r2SCAN gives BiCuNpO6 in P-31c an electron effective mass in the ab plane of 5.0 m_e.

r2SCAN predicts that hP6-tungsten diboride has a Vzz at the W nucleus of -25.1 ×10²¹ V/m², a η of the EFG at W of 0.00, a Vzz at the B nucleus of -0.52 ×10²¹ V/m², a η of the EFG at B of 0.00, an abs(CQ) for B of 0.515 MHz and a frequency of the uppermost B NQR line of 0.258 MHz.

r²SCAN+rVV10 shifted to the HSE06 gap predicts that C11H12N4O in P-1 has a refractive index at 589 nm for light polarized at 18° to a of 1.56, a principal refractive index at 589 nm (axis inclined 39° to c) of 1.88 and a principal refractive index at 589 nm (35° from b) of 2.01.

HSE06 gives Sr2CoScO6 in C2/m a calculated minimum vertical gap between the valence and conduction bands of 0.85 eV.

r2SCAN gives Mn5Ru3 in Cmmm a μ_0M_s of 0.36 T and a spin polarization at the Fermi level of 24 %.

r2SCAN predicts that ScCd7 in Cmcm has an average Bader volume of Sc of 13.4 Å³ and an average Bader volume of Cd of 22.6 Å³.

r2SCAN predicts that Zr3InB in Pm-3m has a number of electrons in occupied 2p states per B atom of 2.6 and a band center ε_2p − EF of occupied B states of -2.35 eV.

r²SCAN+rVV10 predicts that C16H12CdN10S2 in P-1 has a volume of 11 A^3/atom. In the lab, it shows a volume of 12.01 Å³/atom (294 K, diffraction).

r2SCAN gives CaIrP in P213 an incompressibility of 113 GPa.

r2SCAN predicts that GdZnTl in P63/mmc has a ΔHf of -0.4 eV atom⁻¹.

r²SCAN+rVV10 predicts that CaSn2S5 in Pmmn has a calculated minimum vertical gap between the valence and conduction bands of 1.58 eV and a calculated band gap in the presence of spin-orbit coupling of 1.57 eV.

r2SCAN gives Sr2Rh4InSn3 in P-4m2 an interband ε2 at 0.5 eV of 83, an interband ε2 at 0.75 eV of 56, an interband ε2 at 1 eV of 34, an interband ε2 at 1.25 eV of 27, an interband ε2 at 1.5 eV of 19 and an interband ε2 at 2 eV of 13.